crystal & symmetry & system & functional & remark & result & measured \\
\hline
Al$_{3}$B$_{3}$Sb$_{4}$As$_{2}$ & P3m1, No. 156 & -1.6% (0001) biaxial strain & PET-OMAD-S (machine-learned potential) & - & volume per atom 20.9 Å³/atom & - \\
CsGeTaS$_{5}$ & P$\bar{1}$, No. 2 & +2.4% (001) biaxial strain & GGA-PBEsol & doubtful & CBM effective mass 0.54 mₑ & - \\
Cu3Au-type SnNi$_{3}$ & - & +0.5% (001) biaxial strain & SevenNet-l3i5 (machine-learned potential) & - & volume per atom 13.0 Å³/atom & unstrained SnNi3 (Pm-3m): volume 13.03 Å³/atom (diffraction) \\
ZnCdMg$_{2}$S$_{4}$ & Cm, No. 8 & at 3 GPa & GGA-PBEsol & - & volume per atom 21.2 Å³/atom & - \\
Cs4Ag2AsP & Amm2 & - & HSE & - & volumetric mass density 4.821 g/cm^3; mean NN distance 3.107 Å; a-axis length 6.502 Å; length of lattice vector b 11.11 Å; length of lattice vector c 8.138 Å; average P-site bond length (2 nearest neighbors) 2.450 Å & - \\
CuMg$_{7}$O$_{8}$ & R$\bar{3}$m, No. 166 & at 15 GPa & r²SCAN & - & electronic density of states near the Fermi level (within about 0.4 eV) 0.158 states/eV per atom; spin polarization around the Fermi energy -99.98 %; largest local spin magnetic moment μ$_{spin}$ 0.651 μ_B & - \\
Rh$_{4}$TiMg$_{3}$ & P4/mmm, No. 123 & uniaxial strain ε = +1.2% along [001] & GGA-PBEsol & - & volume per atom 14.5 Å³/atom & - \\
LuCrRh6 & P4/mmm & - & r²SCAN & - & volume per atom 14.4 Å³/atom & - \\
BaYPdNiO5 & P4mm & at 7.5 GPa & r²SCAN & - & electronic density of states near the Fermi level (within about 0.2 eV) 0.250 states/eV per atom & - \\
PtSn$_{3}$SSe$_{7}$ & Cm, No. 8 & - & rev-vdW-DF2 & - & volume per atom 25.1 Å³/atom & - \\
Sn$_{2}$NiPd$_{3}$Sb$_{6}$ & R$\bar{3}$, No. 148 & +1.5% (10$\bar{1}$0) biaxial strain & r²SCAN & - & length of lattice vector c 11.33 Å; volumetric mass density 8.143 g/cm^3; mean NN distance 2.635 Å; minimum distance from Sn to its nearest neighbors 2.665 Å; longest Sn–X distance (X = first-shell neighbor) 2.891 Å; out-of-plane strain normal to (10$\bar{1}$0) -1.905 % & - \\
Sc4SbTe3 & Pmm2 & - & r²SCAN & - & volumetric mass density 5.496 g/cm^3; mean NN distance 2.937 Å; a-axis length 4.183 Å; length of lattice vector b 6.822 Å; length of lattice vector c 7.247 Å; average Te-site bond length (6 nearest neighbors) 2.970 Å & - \\